Compound  Symmetry  System  Method  Remark  Result  observed
rhombohedral elemental bismuth  R-3m, no. 166  -  MACE-MPA-0 (machine-learned potential)  -  volume per atom 37.0 Å³ per atom  volume = 35.38 Å³/atom (diffraction)
monoclinic GeSi3C3Sn  Cm, no. 8  -  revTPSS  doubtful: it includes the strain energy of another functional's geometry  enthalpy of formation 0.39 eV atom⁻¹  -
rhombohedral ordered Sn0.5Ge0.5  R-3m, no. 166  (0001) facet, H-terminated 14.1 Å slab  MACE-MPA-0 (machine-learned potential)  -  excess energy per unit surface area vs. the bulk and free H2 molecules 0.306 J m⁻²  -
monoclinic TiSnS4  P2/m, no. 10  atomically thin sheet, 1L  DFT-r2SCAN  doubtful: it includes the strain energy of another functional's geometry  enthalpy of formation -0.93 eV atom⁻¹  -
Na4SSe  P4/mmm  (101) surface, 3.8 Å film  HSE06@PBE  -  ionization potential (IP) 4.62 eV  -
trigonal HfZrS2Te2  P3m1, no. 156  neutral Hf(Zr) center, 24-atom supercell, referenced to the pure elements  optB88-vdW  doubtful: it includes the strain energy of another functional's geometry  energy of formation 0.05 eV  -
B2 NiAl  Pm-3m  (110) surface, 14.2 Å film  DFT-PBEsol  -  work function Φ 4.82 eV  work function = 4.81 eV (CsCl structure (B2), (110) face, photoemission low-energy cutoff)
monoclinic ordered Hf0.5Ti0.5O2  C2/m, no. 12  (100) facet, film thickness 6.1 Å  B3LYP  -  ionization potential (IP) 6.71 eV  -